Computed values

- intermetallic YVAl<sub>6</sub> [Cmmm], ordered Amm2 structure with 80% unlike-atom pairs: DFT (PBEsol) ΔE<sub>f</sub> -0.3 eV atom⁻¹
- ordered Mg<sub>0.75</sub>Cd<sub>0.25</sub> [Pm-3m], in the unit cell of Mg<sub>3</sub>Tm: DFT (PBEsol) C44 9.58 GPa, Poisson's ratio (Voigt–Reuss–Hill average) 0.289, speed of sound (longitudinal, polycrystalline) 3.153 km s⁻¹, S-wave velocity of the polycrystalline material 1.716 km s⁻¹, Debye temperature from elastic wave velocities 194.0 K [lab value: unstrained Mg0.75Cd0.25 (P63/mmc): Debye temperature = 290 K (calorimetric, low-temperature limit)]
- B1 NaCl: GW (G₀W₀@PBE) calculated energy gap 8.2 eV [lab value: band gap = 9.0 eV]
- Sr2ZrPbO6 [Pmm2]: SCAN (remark: doubtful: it includes the strain energy of another functional's geometry) ΔE<sub>f</sub> -2.7 eV atom⁻¹
- wurtz-stannite Li<sub>2</sub>CdSnS<sub>4</sub>: DFT (PBEsol) electron effective mass 0.26 m_e
- cubic SrSnO<sub>3</sub>, in the unit cell of BaSnO<sub>3</sub>: DFT-LDA mean nearest-neighbor separation 2.215 Å, mean distance between the strontium site and the 12 closest atoms 2.893 Å
- Na2TeO3 [Pma2], +1.5% uniaxial strain along [100], other dimensions held: DFT (PBEsol) calculated minimum vertical band gap 3.199 eV
- intermetallic Au<sub>3</sub>Cd [Pm-3m], at 12 GPa: DFT (PBE) calculated energy gap 0.0 eV
- lithium gold phosphide (Li<sub>2</sub>AuP) [P6<sub>3</sub>/mmc], ε<sub>biax</sub> = -1.2% in the (0001) plane: MACE-MPA-0 (machine-learned potential) average volume per atom 15 Å^3/atom
- ordered Sn<sub>0.5</sub>Si<sub>0.5</sub>O<sub>2</sub> [P-42<sub>1</sub>m], ε<sub>biax</sub> = -0.75% in the (001) plane: DFT (PBE) unit-cell parameter a 4.491 Å, c 6.001 Å, theoretical density 5.783 g cm⁻³, mean nearest-neighbor separation 1.846 Å, minimum first-shell coordination distance d<sub>min</sub> of Si 1.808 Å, distance from Si to its farthest first-shell neighbor 1.885 Å
- iron cobalt nickel boride (FeCo<sub>2</sub>NiB<sub>2</sub>) [Cm]: PET-OMat-S (machine-learned potential) incompressibility 254 GPa
- TiO<sub>2</sub>-II [Pbcn], ε<sub>biax</sub> = +0.75% in the (100) plane: DFT (PBE) distance from O to its farthest first-shell neighbor 2.133 Å, strain perpendicular to the (100) plane -0.748 %
- barium lead titanium oxide (BaPbTi<sub>2</sub>O<sub>6</sub>) [P4/mmm]: DFT (PBEsol) unit-cell parameter a 3.947 Å, c 7.881 Å, theoretical density 7.254 g cm⁻³, mean nearest-neighbor separation 2.129 Å
- ordered CuMnP<sub>0.25</sub>As<sub>0.75</sub> [Amm2]: MACE-MPA-0 (machine-learned potential) (remark: not the ground state) average volume per atom 14 Å^3/atom
- covellite CuS: MACE-MPA-0 (machine-learned potential) average volume per atom 17 Å^3/atom [lab value: volume = 16.97 Å³/atom (diffraction)]
- normal spinel MgAl<sub>2</sub>O<sub>4</sub>: DFT (PBEsol) lowest q = 0 optical phonon frequency ν<sub>opt</sub> (minus sign if imaginary) 254.4 cm⁻¹, mean electronic dielectric constant ε<sub>∞</sub> 3.084, static refractive index n(0) averaged over directions 1.756, birefringence Δn (n<sub>e</sub> − n<sub>o</sub>) 0.000 [lab value: electronic permittivity = 2.96 (square of refractive index), refractive index = 1.712 (powder, at 589 nm, grain immersion in white light)]
- tungsten rhenium sulfide (WReS<sub>4</sub>), 2D slab: r2SCAN meta-GGA DOS within ~0.2 eV of E<sub>F</sub> 0.549 states/eV per atom
- GeBi2Te4, sheet: DFT (PBE) directional harmonic mean hole mass ⟨1/m<sub>h</sub>*⟩⁻¹ 0.439 m_e
- HfSeTe, 2D slab: HSEsol ionization potential 5.1 eV
- intermetallic TiTaWCo<sub>9</sub> [P3m1], +2.4% uniaxial strain parallel to [0001]: r2SCAN meta-GGA DOS within ~0.4 eV of E<sub>F</sub> 0.854 states/eV per atom, ΔE vs. the undeformed cell 8.965 meV per atom, uniaxial stress (tension positive) 10.64 GPa
- hafnium boride (HfB<sub>2</sub>) [P6/mmm], in the unit cell of AlB<sub>2</sub>: CHGNet 0.3.0 (machine-learned potential) lowest q = 0 optical phonon frequency ν<sub>opt</sub> (minus sign if imaginary) 375.1 cm⁻¹
- Be [P6<sub>3</sub>/mmc], ε<sub>biax</sub> = -0.8% in the (0001) plane: AM05 (remark: doubtful; without LO-TO splitting) highest optical phonon frequency at Γ 815 cm⁻¹
- intermetallic CaYAl<sub>8</sub> [Cmmm]: PET-OMat-S (machine-learned potential) (remark: without LO-TO splitting) highest optical phonon frequency at Γ 401 cm⁻¹
- ordered GaTe<sub>0.5</sub>Se<sub>0.5</sub> [P-6m2], ε<sub>biax</sub> = +1.2% in the (0001) plane: PBE+D3(BJ) average volume per atom 28 Å^3/atom
- α-CoSO<sub>4</sub>: r2SCAN meta-GGA (remark: without LO-TO splitting) highest optical phonon frequency at Γ 1218 cm⁻¹
- barium hydride (BaH<sub>2</sub>) [Pnma]: MACE-MPA-0+D3(BJ) (machine-learned potential) ΔE relative to P63/mmc -7.18 meV per atom
- lanthanum lutetium yttrium oxide (LaLuY<sub>2</sub>O<sub>6</sub>) [Pm], -3% uniaxial strain parallel to [010]: r2SCAN meta-GGA unit-cell parameter a 5.900 Å, b 3.562 Å, c 6.692 Å, theoretical density 6.946 g cm⁻³, mean nearest-neighbor separation 2.264 Å, minimum first-shell coordination distance d<sub>min</sub> of O 2.161 Å
- iron nitride (Fe<sub>4</sub>N) [Pm-3m]: DFT-LDA (remark: doubtful: it includes the strain energy of another functional's geometry) ΔE<sub>f</sub> -0.2 eV atom⁻¹ [lab value: formation enthalpy = -10.7 kJ/mol, or -0.0222 eV/atom (298 K)]
- potassium scandium ruthenium oxide (KScRu<sub>2</sub>O<sub>6</sub>) [I-42m]: optB86b-vdW DOS within ~0.2 eV of E<sub>F</sub> 0.628 states/eV per atom
- Sb<sub>2</sub>Ti<sub>2</sub>O<sub>7</sub> [Fd-3m]: DFT (PBEsol) incompressibility 183 GPa
- Ag3Cu2NiSn2 [Amm2]: DFT (PBEsol) average volume per atom 16 Å^3/atom
- indium aluminum nitride (InAl<sub>2</sub>N<sub>3</sub>) [Cmc2<sub>1</sub>]: HSE06@PBE calculated energy gap 2.7 eV